Calculated properties

Compound; Space group; Functional; Volume [Å³ per atom]; observed
hexagonal U3O8; -; r2SCAN+rVV10; 15.0; U3O8 (C222): volume = 15.08 Å³/atom (diffraction)
orthorhombic Hg4I7Br; #25; r2SCAN+D3; 40.0; -
monoclinic Cu2AlBS4; #7; r2SCAN+rVV10; 16.0; -
monoclinic KCu3Te2; #12; r²SCAN; 23.4; volume = 23.66 Å³/atom (diffraction)